Q: What does optB88-vdW+U give for a Si dopant on an As site (site 2 of 2) in CrAsBr (R3m) (with 6.25% silicon) (remark: doubtful: the moment doesn't fit the electron count, so bands are partly filled on this k-mesh)?
A: The net spin magnetization integrated over the cell is 36.67 μ_B and the maximum spin magnetic moment on a single atom is 3.160 μ_B.

Task: estimate the PBE+D3 result for Cu$_2$SeBr(11-20) (R3m) (5.8 Å thick).
Answer: specific surface energy 0.52 J m⁻²

Task: estimate the PW91 result for hcp Pb(0001) (P6$_3$/mmc) (11.7 Å thick).
Answer: theoretical energy band gap 0.00 eV
As measured, bulk Pb (Fm-3m) has a band gap of 0 eV (a metal, no gap).

Q: What does PET-MAD-S 1.6 (machine-learned potential) give for Hf3TiMo2N6 (P-62m)?
A: The incompressibility is 255 GPa.

Task: estimate the PBEsol result for cubic KCdF$_3$.
Answer: V/N 16.8 Å3/atom
Experiment gives KCdF3 (Pnma) a volume of 16.13 Å³/atom (diffraction).

Task: estimate the PET-OMat-S (machine-learned potential) result for a neutral vacancy on the S sublattice (site 2 of 6) in PdTaNbS$_6$ (Cm) (27-atom cell, chemical potentials of the pure elements) (remark: doubtful: it includes the strain energy of another functional's geometry).
Answer: formation energy 1.98 eV

Q: What does PET-OMAD-S (machine-learned potential) give for ordered Cs$_{0.5}$Rb$_{0.5}$Cl(10-10) (P-3m1) (8.0 Å thick)?
A: The specific surface energy is 0.15 J m⁻².

Task: estimate the PBE+D3(BJ) result for a neutral vacancy on the As sublattice in C$_2$As$_2$Te (P-3m1) (35-atom host supercell).
Answer: average outward breathing displacement of the defect's nearest neighbours 0.178 Å and largest displacement of a host atom 0.231 Å